Calculated properties

According to PET-OMat-S (machine-learned potential), Mn$_4$SiGe$_3$ (R3) has a lowest optical phonon at the zone centre (negative if imaginary) of 134.4 cm⁻¹.

According to rev-vdW-DF2, Al3B5N8 (Amm2) (at 2 GPa) has a volume of 10 Å³/atom.

According to SevenNet-0+D3(BJ) (machine-learned potential), Ti$_2$BiNaO$_6$ (Cmm2) (4 GPa) has an enthalpy relative to the P4mm structure of 0.000 meV/atom.

At the PBEsol level, wolframite-type TaScO$_4$ shows a volume of 12 Å³/atom.

According to r2SCAN, NbTaLi$_2$O$_6$ (R3) has a computed band gap of 3.9 eV.

According to MACE-MPA-0 (machine-learned potential), 2H-SiC (-2% biaxial strain parallel to (11$\bar{2}$0)) has an energy relative to the unstrained cell of 14.61 meV/atom and a mean in-plane stress, positive in tension of -11.44 GPa.

According to PBEsol, Ga3AlN2As2 (Cmm2) has a lattice constant a of 7.113 Å, a lattice constant b of 7.187 Å, a lattice constant c of 5.075 Å, a density of 5.300 g/cm³, a mean distance to the nearest neighbour of 2.100 Å and a shortest distance from N to its first shell of neighbours of 1.957 Å.

According to PBE+D3(BJ), ZnBaOS (Cmcm) has a computed smallest direct gap of 2.449 eV.

According to RPBE, Al$_3$CuLa (I4mm) (remark: doubtful: it includes the strain energy of another functional's geometry) has a formation energy of -0.5 eV/atom.

At the PBE level, AlFeLu$_2$O$_6$ (I4/m) (remark: not the ground state; doubtful: it includes the strain energy of another functional's geometry) shows a formation energy of -2.7 eV/atom.

At the PBEsol level, InGa2As2Sb (I-4m2) (+1.2% shear strain between [110] and [001]) shows a lowest optical phonon at the zone centre (negative if imaginary) of 53.10 cm⁻¹.

At the PBE+D3(BJ) level, Janus PtSSe (P3m1) shows a volume of 18 Å³/atom.

At the PBE level, Ge$_9$Si (R3m) shows a bulk modulus of 60 GPa.

At the PBE+D3 level, Au$_4$LaKO$_8$ (I$\bar{4}$) (remark: doubtful) shows a hole mass (harmonic mean over directions) of 3.099 m_e.

According to r2SCAN, rhombohedral BiAlO3 (R3c) has a lowest optical phonon at the zone centre (negative if imaginary) of 76.57 cm⁻¹.

At the PBEsol level, SnSi$_6$Ge$_7$ (R3) (-1.6% biaxial strain parallel to (0001)) (remark: doubtful) shows an energy relative to the unstrained cell of 6.840 meV/atom.

At the HSE03 level, YGe$_2$SbTe$_5$ (P3m1) shows a computed smallest direct gap of 0.721 eV.

At the LDA level, Nb$_2$O$_3$Se (P3m1) shows a density of states within about 0.2 eV of the Fermi level of 1.004 states/eV per atom.

According to PBEsol, LiAgH2O2 (Pma2) (remark: doubtful) has a hole mass (harmonic mean over directions) of 1.399 m_e.

At the r2SCAN level, TiNbMo2 (Imm2) (-1.6% uniaxial strain along [100]) shows a lattice constant a of 3.137 Å, a lattice constant b of 4.490 Å, a lattice constant c of 9.213 Å, a density of 8.514 g/cm³, a mean distance to the nearest neighbour of 2.706 Å and a shortest distance from Ti to its first shell of neighbours of 2.741 Å.

At the optB88-vdW level, Ga$_3$InCu$_4$O$_8$ (P$\bar{3}$m1) shows a mean electron effective mass of 0.49 m_e.

According to LDA, Ni5CuAl6 (Cmmm) (+3.6% shear strain between [001] and [100]) has a density of states within about 0.4 eV of the Fermi level of 0.345 states/eV per atom.

According to PBEsol, cubic RuSrO$_3$ (remark: doubtful) has a density of states within about 0.2 eV of the Fermi level of 0.605 states/eV per atom and a largest spin moment on one atom of 0.716 μB. In experiments on RuSrO3 (perovskite, Pnma), the ordered moment is 1.4 μB (for Ru, neutron diffraction).

According to GFN1-xTB (tight binding), Ti (Fm-3m) has a shear modulus (Hill average) of 60.70 GPa, a Young's modulus (Hill average) of 160.7 GPa, an energy relative to the hcp structure of -11.79 meV/atom, a Poisson's ratio (Hill average) of 0.324, a longitudinal speed of sound in a polycrystal of 7.333 km/s and a transverse speed of sound in a polycrystal of 3.745 km/s. Experimentally, Ti (P63/mmc) has a shear modulus of 45 GPa (polycrystal, 298 K, commercial purity, grade 1, typical, torsion), a Young's modulus of 107 GPa (>99% pure), a Poisson's ratio of 0.321 (293 K), a longitudinal speed of sound of 6070 m/s (298 K) and a transverse speed of sound of 3.125 km/s (polycrystal, 295 K).

At the rSCAN level, Ga$_3$In$_2$Sb$_3$N$_8$ (Pm) (remark: doubtful: the gap is so narrow that the bands may be inverted) shows a hole mass (harmonic mean over directions) of 1.559 m_e.

According to PBEsol, ZrHf$_2$SiO$_8$ (Pmm2) (lattice fixed to that of Hf$_2$ZrTiO$_8$) has a mean distance to the nearest neighbour of 1.999 Å and a mean distance from the Si site to its 4 nearest neighbours of 1.939 Å.

According to RPBE, RuPtNiSi6 (Imm2) has a density of states within about 0.2 eV of the Fermi level of 0.269 states/eV per atom.

According to PBE, InHf$_2$C MAX phase (+1.2% uniaxial deformation along [1$\bar{1}$00]) has a mean transverse strain of -0.228 %.

At the PBEsol level, AlYO$_3$ (Imma) (-0.75% uniaxial deformation along [001]) shows a volume of 10 Å³/atom. When unstrained AlYO3 (P63/mmc) is measured, the volume is 12.34 Å³/atom (diffraction).

At the PBE level, VWO$_4$ (I$\bar{4}$m2) (initial structure: F$_{222}$) shows a formation energy of -2.1 eV/atom.

At the PW91 level, NbZrTi$_2$Ge$_2$Si$_6$ (C222) (+1.6% biaxial strain parallel to (010)) shows a density of states within about 0.4 eV of the Fermi level of 0.297 states/eV per atom.

According to PBE0, TaBiSn$_2$O$_6$ (Pmm2) has a computed band gap of 3.1 eV.